Computed values

Pt2Si (I4/mmm), +2% uniaxial strain along [001]
functional: r2SCAN
average volume per atom: 15.6 Å3/atom
expt.: unstrained Pt2Si (I4/mmm): volume = 15.49 Å³/atom (diffraction)

AlSc2Hf (P4/mmm)
functional: r2SCAN+SOC
average volume per atom: 21.3 Å3/atom

rhombohedral NaLaS2 (R-3m)
functional: MACE-MPA-0 (machine-learned potential)
lowest zone-centre optic mode frequency (negative when imaginary): 108.2 cm^-1

TiCoGe (P-62m), -2.4% uniaxial strain along [11-20]
functional: PET-OMat-S (machine-learned potential)
remark: without LO-TO splitting
ω_max(Γ): 312 cm^-1

tetragonal Cs2SeI4 (I4/mmm), (001) in-plane biaxial strain of +2.4%, no out-of-plane cell relaxation
functional: optB88-vdW
E_strain: 3.933 meV atom⁻¹
direction-averaged in-plane stress σ_ip (positive for tension): 0.489 GPa

rhombohedral Mg3HgSe4 (R-3m)
functional: MACE-MPA-0 (machine-learned potential)
average volume per atom: 22.0 Å3/atom

orthorhombic TaWMo2Si8 (Pmmm)
functional: r2SCAN
E_form: -0.40 eV per atom

tetragonal Cu2GaAlSe4 (I-4)
functional: PBEsol
calculated energy band gap: 0.50 eV
expt.: CuAl0.5Ga0.5Se2 (alloy): band gap = 2.21 eV (single crystal, 10 K, from A exciton series, wavelength-modulated reflectivity)

tetragonal Ca3W2N6 (I4/mmm), -1.2% equibiaxial strain in (001)
functional: r2SCAN
D(E) averaged from about 0.4 eV below to about 0.4 eV above E_F: 0.081 states/eV per atom
E_strain: 4.505 meV atom⁻¹
direction-averaged in-plane stress σ_ip (positive for tension): -4.488 GPa

GeBi2SeTe3 (R3m), +2.4% biaxial strain in the (11-20) plane
functional: HSE06
calculated minimum direct energy gap: 0.315 eV

triclinic AgMgBO3 (P-1)
functional: r2SCAN
remark: without LO-TO splitting
ω_max(Γ): 1262 cm^-1

cubic La3GaO (Pm-3m)
functional: PBEsol
D(E) averaged from about 0.2 eV below to about 0.2 eV above E_F: 0.592 states/eV per atom
Hill-averaged shear modulus G_H: 38.96 GPa
E_Hill: 99.69 GPa
elastic stiffness coefficient c11: 145.8 GPa
elastic stiffness coefficient c12: 40.13 GPa
elastic stiffness coefficient c44: 31.72 GPa